Calculated properties

formula  symmetry  system  measured  theory  remark  result
1T-hafnium(IV) selenide  P-3m1  -  -  r²SCAN+D3(BJ)  -  lowest optical phonon at the zone centre (negative if imaginary) 105.8 cm⁻¹; mean lattice thermal conductivity at 300 K 8.800 W/(m K); lattice thermal conductivity across the c axis at 300 K 12.14 W/(m K); lattice thermal conductivity along the c axis at 300 K 2.119 W/(m K); mean lattice thermal conductivity at 300 K with a single isotope of each element 8.898 W/(m K)
Al₂SbAs  P-4m2  1 + 1 superlattice  -  DFT-HSE06  -  theoretical band gap 1.35 eV
alpha-PbO  P4/nmm  +3% uniaxial strain along [001]  unstrained PbO (P4/nmm): c = 5.023 Å (300 K, diffraction)  r²SCAN+rVV10  doubtful: the pseudopotential, basis or grid may have caused an error  lattice constant c 5.139 Å
BaCa₅Sr₃Mg₃  Cmm2  -  -  DFT-PBEsol  -  bulk modulus 17 GPa